DFT results

Within SevenNet-0 (machine-learned potential), ordered Sn0.5Ge0.5 (space group Fmmm) is found to have an average volume per atom of 24.1 Å³ per atom. Within PBEsol, ordered Ga0.5Al0.5N (space group R-3m) is found to have an average volume per atom of 8.8 Å³ per atom. gamma-TeO2 (space group P212121) was studied in PET-OMat-S (machine-learned potential), where its average volume per atom equals 17.0 Å³ per atom. As measured, it has a volume of 15.23 Å³/atom (diffraction). Within CHGNet 0.3.0 (machine-learned potential), rock-salt CsCl is found to have an average volume per atom of 45.1 Å³ per atom. When CsCl (Fm-3m) is measured, the volume is 43.24 Å³/atom (diffraction). Au (space group I4/mmm) was studied in MACE-MPA-0 (machine-learned potential), where its average volume per atom equals 18.2 Å³ per atom. In the lab, Au (Fm-3m) shows a volume of 16.96 Å³/atom (diffraction). TiS (space group P-6m2) was studied in MACE-MPA-0 (machine-learned potential), where its average volume per atom equals 15.0 Å³ per atom. Experiment gives TiS (R-3m) a volume of 14.86 Å³/atom (diffraction). TiS2 (space group P42/mnm) was studied in PBEsol, where its average volume per atom equals 18.9 Å³ per atom. In experiments on TiS2 (C2/m), the volume is 39.12 Å³/atom (diffraction). ordered Ga0.2Al0.8As (space group Imm2) was studied in PBE, where its average volume per atom equals 23.7 Å³ per atom. Within MACE-MPA-0 (machine-learned potential), W2Co3Mo3 (space group C2) is found to have an average volume per atom of 13.8 Å³ per atom. Within PET-MAD-S 1.6+D3(BJ) (machine-learned potential), TiPt2S2Se4 (space group Cm) is found to have an average volume per atom of 20.8 Å³ per atom. TaNbAsP (space group Imm2) was studied in PET-MAD-S 1.6 (machine-learned potential), where its average volume per atom equals 16.7 Å³ per atom. Sc3AlN4 (space group Pmmm) was studied in PBEsol, where its average volume per atom equals 10.6 Å³ per atom. Within PBEsol, Zn6Te5Se (space group P-4m2) is found to have an average volume per atom of 26.9 Å³ per atom. Within PBE+D3(BJ), In4Sb3As (space group P-43m) is found to have an average volume per atom of 33.8 Å³ per atom. Within SevenNet-l3i5 (machine-learned potential), Mg2SnSiO6 (space group Cc) is found to have an average volume per atom of 11.6 Å³ per atom. W3MoSe3S3Te2 (space group Pm) was studied in PET-OMat-S+D3(BJ) (machine-learned potential), where its average volume per atom equals 20.3 Å³ per atom. Within PBEsol, LaRhSb (space group P-62m) is found to have an average volume per atom of 22.3 Å³ per atom. Within PBE, Ba2ZrSnO6 (space group Fm-3m) is found to have an average volume per atom of 14.8 Å³ per atom. Within Vashishta (force field), orthorhombic tridymite (SiO2) (space group C2221) is found to have an average volume per atom of 14.4 Å³ per atom. Measurements on SiO2 (C2221) find a volume of 15.08 Å³/atom (diffraction). NiAl (space group R-3m) was studied in EAM (force field), where its average volume per atom equals 11.4 Å³ per atom. Experimentally, NiAl (Pm-3m) has a volume of 11.96 Å³/atom (diffraction). GdBi2O4I (space group P4/mmm) was studied in MACE-MPA-0 (machine-learned potential), where its average volume per atom equals 19.1 Å³ per atom. Experimentally, it has a volume of 18.45 Å³/atom (diffraction). In2Ga2As3P (space group Fmm2) was studied in PBEsol, where its average volume per atom equals 24.6 Å³ per atom. Within MACE-MPA-0 (machine-learned potential), HfTi2Nb3C5N (space group Cm) is found to have an average volume per atom of 11.1 Å³ per atom. HfZrTi2O8 (space group P1) was studied in MACE-MPA-0 (machine-learned potential), where its average volume per atom equals 11.2 Å³ per atom. Within PBE, HfSiO4 (space group F-43m) is found to have an average volume per atom of 23.3 Å³ per atom. In the lab, HfSiO4 (I41/amd) shows a volume of 10.73 Å³/atom (diffraction). YBi2SbS6 (space group Cm) was studied in vdW-DF-cx, where its average volume per atom equals 25.3 Å³ per atom. Cs2PdI6 (space group I4/mmm) was studied in PET-MAD-S 1.6 (machine-learned potential), where its average volume per atom equals 42.0 Å³ per atom. AgW (space group Pm-3m) was studied in EAM (force field), where its average volume per atom equals 16.5 Å³ per atom. wurtzite AlAs (space group P63mc) was studied in PBEsol, where its average volume per atom equals 22.9 Å³ per atom. When AlAs (F-43m) is measured, the volume is 22.67 Å³/atom (diffraction). Li4Si2PN3 (space group Amm2) was studied in PBEsol, where its average volume per atom equals 16.2 Å³ per atom. Within SevenNet-l3i5 (machine-learned potential), ordered Rb0.5Li0.5F (space group C2/c) is found to have an average volume per atom of 16.7 Å³ per atom. In the lab, it shows a volume of 15.92 Å³/atom (diffraction). chalcopyrite AgAlSe2 was studied in LDA, where its average volume per atom equals 23.5 Å³ per atom. Measurements on it find a volume of 23.83 Å³/atom (diffraction).